Computed values

Mn2FePb3 [Cmmm]; PBEsol; magnetic moment 1.07 Bohr magnetons per atom
HfTiCu₃ intermetallic [P4mm, No. 99]; PBEsol; magnetic moment 0.03 Bohr magnetons per atom
hafnium zirconium vanadium nitride HfZr₂VN₄ [C2, No. 5], AFM, alternating (110) planes; HSE06; magnetic moment 0.00 Bohr magnetons per atom
cobalt tin fluoride CoSnF₆ [R3̄, No. 148]; N12; magnetic moment 0.38 Bohr magnetons per atom
bismuth yttrium iron oxide BiY₂FeO₆ [R3, No. 146]; TASK (remark: not the ground state); magnetic moment 0.50 Bohr magnetons per atom
iron tin selenide Fe₃SnSe₂ [P6₃/mmc, No. 194], in the Fe₃SnTe₂ lattice; rVV10; magnetic moment 1.14 Bohr magnetons per atom
TlNiScF6 [P312]; r2SCAN; magnetic moment 0.22 Bohr magnetons per atom
MnH2 [I4/mmm]; optB88-vdW (remark: not the ground state); magnetic moment 0.00 Bohr magnetons per atom
calcium gadolinium selenide CaGd₃Se₄ [Cmmm, No. 65]; WC (remark: not the ground state); magnetic moment 2.56 Bohr magnetons per atom
Fe₂CoPt₂Ni₃ intermetallic [Pmmm, No. 47], uniaxial strain ∥ [100]: -2.25%; r2SCAN; magnetic moment 1.40 Bohr magnetons per atom
manganese nickel zinc carbide Mn₂NiZnC [P4/mmm, No. 123], spin spiral, turn angle 120°; AM05; magnetic moment 0.00 Bohr magnetons per atom
TiW₂CuCo₈ intermetallic [P3m1, No. 156]; r2SCAN; magnetic moment 1.11 Bohr magnetons per atom
yttrium iron sulfide YFe₂S₆ [P3̄1m, No. 162]; HSEsol; magnetic moment 0.11 Bohr magnetons per atom
RuPt₂Al₄ intermetallic [C2/m, No. 12]; MS0; magnetic moment 0.05 Bohr magnetons per atom
C₂CuN₂Se₂ [C2/m, No. 12], at 0.5 gigapascals; HSE06+D3(BJ) (remark: doubtful); magnetic moment 0.14 Bohr magnetons per atom
neptunium rhodium germanide NpRh₂Ge₂ [I4/mmm, No. 139]; LDA; magnetic moment 0.80 Bohr magnetons per atom
MnPtCu₂ intermetallic [P4/mmm, No. 123], at 2.5 gigapascals; PBEsol; magnetic moment 1.13 Bohr magnetons per atom
yttrium chromium aluminum oxide Y₂CrAlO₆ [P4/mmm, No. 123]; AM05 (remark: not the ground state); magnetic moment 0.30 Bohr magnetons per atom
Fe2CoGe [F-43m], +2% biaxial strain in the (110) plane; LDA; magnetic moment 1.21 Bohr magnetons per atom; vs experimental value: unstrained Fe2CoGe (F-43m): saturation moment per atom = 1.35 μB (polycrystal, 5 K, SQUID magnetometry at 5 T)
FePtGa2 [P4/mmm], on the lattice of FeNiGa2; v2-sregTM; magnetic moment 0.00 Bohr magnetons per atom
Ti2ZrMoSe8 [C2/m], +3% biaxial strain in the (100) plane, other dimensions held; r2SCAN+rVV10; magnetic moment 0.17 Bohr magnetons per atom
titanium zirconium vanadium sulfide TiZrVS₆ [P3m1, No. 156]; r2SCAN+rVV10; magnetic moment 0.11 Bohr magnetons per atom
MnCo₆ intermetallic [C2/m, No. 12]; HISS; magnetic moment 2.05 Bohr magnetons per atom
β-oxygen (O), ε_biax = +2% in the (0001) plane; HSEsol; magnetic moment 1.00 Bohr magnetons per atom